Formula, Symmetry, Theory, Remark, Result, measured
CoNi6Cu, P4/mmm, DFT-r2SCAN, the magnetic order is undecided, largest atom-resolved magnetic moment 1.99 μ_B; saturation magnetic polarisation Js 0.00 T; magnitude of the spin polarisation of the Fermi-level density of states 0.00 %; magnetic energy difference ΔE = E_other − EFM (lowest-energy other order) -1 meV per magnetic atom, -
MnAl2O4, Pnma, r2SCAN+U, -, largest atom-resolved magnetic moment 4.20 μ_B; saturation magnetic polarisation Js 0.00 T; magnetic energy difference ΔE = E_other − EFM (lowest-energy other order) -15 meV per magnetic atom, "MnAl2O4 (spinel, Fd-3m): ordered moment = 3.7 μB (for Mn, neutron diffraction)"
Ba4Sn, P4/nbm, DFT-r2SCAN, -, largest atom-resolved magnetic moment 0.11 μ_B; saturation magnetic polarisation Js 0.07 T; magnitude of the spin polarisation of the Fermi-level density of states 40 %, -
NiSc4N3, P6_3/mmc, DFT-r2SCAN, the magnetic order is undecided, largest atom-resolved magnetic moment 0.23 μ_B; saturation magnetic polarisation Js 0.00 T; magnitude of the spin polarisation of the Fermi-level density of states 0.00 %; magnetic energy difference ΔE = E_other − EFM (lowest-energy other order) -2 meV per magnetic atom, -
Ni2Cr2Ge2O9, P-3c1, r2SCAN+U, the magnetic order is undecided, largest atom-resolved magnetic moment 2.37 μ_B; magnetic energy difference ΔE = E_other − EFM (lowest-energy other order) -45.4 meV per magnetic atom, -
HoCu3CrTi3O12, R-3, r2SCAN+U, 4f moments left out, largest atom-resolved magnetic moment 2.35 μ_B; saturation magnetic polarisation Js 0.00 T; magnetic energy difference ΔE = E_other − EFM (lowest-energy other order) -46 meV per magnetic atom, -
Nb6PtAl, Pm-3, DFT-r2SCAN, the magnetic order is undecided, largest atom-resolved magnetic moment 0.07 μ_B; saturation magnetic polarisation Js 0.07 T; magnitude of the spin polarisation of the Fermi-level density of states 20 %; magnetic energy difference ΔE = E_other − EFM (lowest-energy other order) 1 meV per magnetic atom, -
cubic perovskite SrCuO3, -, DFT-r2SCAN, the magnetic order is undecided, largest atom-resolved magnetic moment 0.12 μ_B; saturation magnetic polarisation Js 0.07 T; magnitude of the spin polarisation of the Fermi-level density of states 48 %; magnetic energy difference ΔE = E_other − EFM (lowest-energy other order) 2 meV per magnetic atom, -
Mn2Fe3Co4, I4/mmm, DFT-r2SCAN, -, largest atom-resolved magnetic moment 3.41 μ_B; saturation magnetic polarisation Js 0.00 T; magnitude of the spin polarisation of the Fermi-level density of states 0.00 %; magnetic energy difference ΔE = E_other − EFM (lowest-energy other order) -46 meV per magnetic atom, -
Mn2CoSn, Imm2, DFT-r2SCAN, -, largest atom-resolved magnetic moment 3.71 μ_B; saturation magnetic polarisation Js 0.00 T; magnitude of the spin polarisation of the Fermi-level density of states 0.00 %, "Mn2CoSn (F-43m): saturation moment per atom = 0.745 μB (polycrystal, 5 K, SQUID)"
YReCo, Imma, DFT-r2SCAN, -, largest atom-resolved magnetic moment 1.59 μ_B; saturation magnetic polarisation Js 0.00 T; magnitude of the spin polarisation of the Fermi-level density of states 0.00 %; magnetic energy difference ΔE = E_other − EFM (lowest-energy other order) -10 meV per magnetic atom, -
FeGaF6, R-3, r2SCAN+U, -, largest atom-resolved magnetic moment 4.12 μ_B; saturation magnetic polarisation Js 0.00 T; magnetic energy difference ΔE = E_other − EFM (lowest-energy other order) -4 meV per magnetic atom, -